DFT results

- Ni8PtFe2Mn in No. 99: WC net magnetization 1.2 μB/atom
- InGaAl2AsSb3 in Pm, +2% uniaxial strain along [010], other dimensions held: r²SCAN average nearest-neighbour interatomic distance 2.616 Å, shortest As–X distance (X in the first shell) 2.517 Å, maximum first-shell As–neighbour separation r_max 2.597 Å
- GaInP2 in No. 123: LAK density of states within about 0.2 eV of the Fermi energy 0.306 states/eV per atom
- Ti3HfSi2Ge2 in No. 6, 6 GPa: LDA density of states within about 0.2 eV of the Fermi energy 0.265 states/eV per atom
- Ti3SrBa2O9 in No. 6, +1.2% (001) biaxial strain: r²SCAN lattice parameter along the a axis 4.043 Å, cell length b 4.004 Å, unit cell dimension c 11.81 Å, calculated density 5.643 g/cm^3, average nearest-neighbour interatomic distance 2.089 Å, shortest Ba–X distance (X in the first shell) 2.796 Å
- galena (lead(II) sulfide) in No. 225, +0.5% (001) biaxial strain: PET-OMat-S (machine-learned potential) atomic volume 27 Å3/atom; vs experimental value: unstrained PbS (Fm-3m): volume 25.98 Å³/atom (200 K, diffraction)
- VLi2F6 in No. 136: GGA-PBEsol highest spin magnetic moment among all atomic sites 0.956 Bohr magnetons
- hexagonal Ni2In in P63/mmc, at 2 GPa: r²SCAN dilatation ΔV/V -1.237 %
- Zr4CN3 in No. 166, +1.5% (10-10) biaxial strain: GGA-PBE density of states within about 0.2 eV of the Fermi energy 0.297 states/eV per atom
- Pt5W2Ta3 in No. 123, -2.25% equibiaxial strain in (001), other strain components zero: GGA-PBEsol density of states within about 0.2 eV of the Fermi energy 0.664 states/eV per atom, E_strained − E_unstrained 36.00 meV/atom, half-trace of the in-plane stress tensor (compression negative) -16.66 GPa
- PtCoMoTi in No. 216: GGA-PBE (remark: not the ground state) density of states within about 0.2 eV of the Fermi energy 1.217 states/eV per atom, avg. Fermi velocity vF 1.991 10⁵ m/s, degree of spin polarisation around EF 32.09 %, highest spin magnetic moment among all atomic sites 0.410 Bohr magnetons, polarization-averaged intraband plasma energy 3.884 eV, orientation-averaged ρλ product 9.400 10⁻¹⁶ Ω m²
- AlBP2 in No. 35: r²SCAN+rVV10 density of states within about 0.2 eV of the Fermi energy 0.038 states/eV per atom